lacunar spinel GaV4Se8 (F-43m): theory against experiment

### Lattice constant a
| source | value | notes |
|---|---|---|
| r2SCAN | 10.2 Å | calculated |
| revTPSS | 10.13 Å | calculated |
| PBEsol | 10.05 Å | calculated |
| LDA | 9.894 Å | calculated |
| PBE | 10.24 Å | calculated |
| r²SCAN+D3 | 10.12 Å | calculated |
| MS2 | 10.15 Å | calculated |
| r²SCAN+D4 | 10.15 Å | calculated |
| revPBE+D3 | 9.989 Å | calculated |
| rVV10 | 10.31 Å | calculated |
| OFR2 | 10.1 Å | calculated |
| PBE+D3 | 10.06 Å | calculated |
| rev-vdW-DF2 | 10.16 Å | calculated |
| optB88-vdW | 10.23 Å | calculated |
| lab | 10.141 Å | cubic lacunar spinel, powder, 300 K, x-ray diffraction |
| lab | 10.135 Å | diffraction |

### Volume
| source | value | notes |
|---|---|---|
| MACE-MPA-0 (machine-learned potential) | 20.82 Å³/atom | calculated |
| LDA | 18.63 Å³/atom | calculated |
| B3LYP | 22.91 Å³/atom | calculated |
| r²SCAN0 | 21.68 Å³/atom | calculated |
| rev-vdW-DF2 | 20.16 Å³/atom | calculated |
| vdW-DF2 | 22.77 Å³/atom | calculated |
| vdW-DF3-opt2 | 20.04 Å³/atom | calculated |
| optB86b-vdW | 20.13 Å³/atom | calculated |
| HSE06 | 21.15 Å³/atom | calculated |
| PBE | 20.63 Å³/atom | calculated |
| r²SCAN+D4 | 20.14 Å³/atom | calculated |
| vdW-DF-cx | 19.78 Å³/atom | calculated |
| PBE0 | 21.17 Å³/atom | calculated |
| r2SCAN | 20.42 Å³/atom | calculated |
| lab | 20.02 Å³/atom | diffraction |

### Band gap
| source | value | notes |
|---|---|---|
| vdW-DF3-opt2 | 0.00 eV | calculated |
| HSEsol | 0.71 eV | calculated |
| MS2 | 0.00 eV | calculated |
| LAK | 0.00 eV | calculated |
| HISS, on the r²SCAN structure | 0.00 eV | calculated |
| r2SCAN | 0.00 eV | calculated |
| HSE06, on the r²SCAN structure | 0.40 eV | calculated |
| HSE06 | 0.41 eV | calculated |
| LDA | 0.00 eV | calculated |
| OFR2 | 0.00 eV | calculated |
| PBE0 | 1.56 eV | calculated |
| PBE | 0.00 eV | calculated |
| PBEsol | 0.00 eV | calculated |
| r²SCAN+D4 | 0.00 eV | calculated |
| lab | 0.17 eV | cubic lacunar spinel, single crystal, 300 K, infrared reflectivity |